crystal & symmetry & theory & V/N [Å³ per atom] & measured \\
\hline
yttrium bismuthide & No. 221 & SCAN & 28.7 & - \\
C6H3Cl2NO2 & No. 11 & r2SCAN+D3(BJ) & 12.5 & volume 13.26 Å³/atom (293 K, diffraction) \\
Zn2PbTe4 & No. 121 & DFT (PBEsol) & 30.9 & - \\
Fe4Ni2InGa & P-4m2 & MACE-MPA-0 (machine-learned potential) & 13.0 & - \\